Calculated properties

When wurtzite boron monophosphide (at 16 GPa) is calculated with GFN1-xTB (tight binding), the volume per atom is 11.0 Å³/atom. When BP (F-43m) at ambient pressure is measured, the volume is 11.77 Å³/atom (diffraction). We ran PBEsol on TiHfCN (P4/mmm, #123) and found that its volume per atom is 10.7 Å³/atom. When zincblende zinc monoselenide (F4̄3m, #216) (+1% biaxial strain in the (111) plane) is calculated with LAK, the volume per atom is 24.2 Å³/atom. In experiments on unstrained ZnSe (F-43m), the volume is 22.55 Å³/atom (diffraction). When Ca₂Pd₂Cd (Immm, #71) is calculated with LDA, the volume per atom is 21.1 Å³/atom. We ran PET-MAD-S 1.6 (machine-learned potential) on zincblende indium monophosphide (at 6 GPa) and found that its volume per atom is 23.8 Å³/atom. In experiments on InP (F-43m) at ambient pressure, the volume is 25.41 Å³/atom (diffraction). We ran PBEsol on VN (vanadium(III) nitride) (P6̄2m, #189) and found that its volume per atom is 9.0 Å³/atom. As measured, VN (Fm-3m) has a volume of 8.77 Å³/atom (diffraction). When B3 aluminum monophosphide (+1.2% biaxial strain in the (001) plane) is calculated with r2SCAN, the volume per atom is 20.7 Å³/atom. We ran MEAM (force field) on body-centered cubic molybdenum (at 2.5 GPa) and found that its volume per atom is 15.4 Å³/atom. Measurements on Mo (Im-3m) at ambient pressure find a volume of 15.58 Å³/atom (diffraction). When YCd (Pm3̄m, #221) is calculated with PBEsol, the volume per atom is 25.1 Å³/atom. In the lab, it shows a volume of 25.72 Å³/atom (diffraction). When BSb (boron antimonide) (F4̄3m, #216) is calculated with PET-OMAD-S (machine-learned potential), the volume per atom is 17.8 Å³/atom. When cubic spinel zinc thioindate is calculated with MS2, the volume per atom is 21.4 Å³/atom. As measured, it has a volume of 21.21 Å³/atom (diffraction). We ran PET-OMat-S (machine-learned potential) on LiPt₂ (Fd3̄m, #227) and found that its volume per atom is 17.1 Å³/atom. When LiPt2 (Fd-3m) is measured, the volume is 18.29 Å³/atom (diffraction). We ran PBEsol on L12 Cu3Pd (Pm-3m) and found that its volume per atom is 12.2 Å³/atom. Experimentally, it has a volume of 12.56 Å³/atom (diffraction). When hcp La (P63/mmc) is calculated with r2SCAN, the volume per atom is 38.0 Å³/atom. Experiment gives La (Fm-3m) a volume of 37.30 Å³/atom (diffraction). We ran LDA on AlBN₂ (Pm, #6) and found that its volume per atom is 9.2 Å³/atom. When L12 ScPt₃ (Pm3̄m, #221) is calculated with LDA, the volume per atom is 15.1 Å³/atom. When it is measured, the volume is 15.45 Å³/atom (diffraction). When AgGaTe2 (I-42d) is calculated with PBE, the volume per atom is 31.5 Å³/atom. When it is measured, the volume is 29.51 Å³/atom (diffraction). We ran PET-OMAD-S (machine-learned potential) on hieratite (KSF) (at 3 GPa) and found that its volume per atom is 13.2 Å³/atom. In the lab, K2SiF6 (Fm-3m) at ambient pressure shows a volume of 14.47 Å³/atom (diffraction). When MgHg2Te3 (P3m1) is calculated with LDA, the volume per atom is 32.9 Å³/atom. We ran SevenNet-0+D3(BJ) (machine-learned potential) on rock-salt NaCl (Fm-3m) (-0.75% biaxial strain in the (001) plane) and found that its volume per atom is 21.5 Å³/atom. As measured, unstrained NaCl (Fm-3m) has a volume of 22.42 Å³/atom (295 K, diffraction). We ran GFN1-xTB (tight binding) on fcc copper (at 3 GPa) and found that its volume per atom is 13.5 Å³/atom. In the lab, Cu (Fm-3m) at ambient pressure shows a volume of 11.58 Å³/atom (diffraction). When CaSe (P63/mmc) is calculated with PET-MAD-S 1.6 (machine-learned potential), the volume per atom is 32.0 Å³/atom. We ran rev-vdW-DF2 on rocksalt lanthanum monosulphide and found that its volume per atom is 25.0 Å³/atom. In experiments on it, the volume is 25.08 Å³/atom (diffraction). We ran optB88-vdW on rock-salt BaS (Fm-3m) and found that its volume per atom is 33.0 Å³/atom. When it is measured, the volume is 32.58 Å³/atom (diffraction).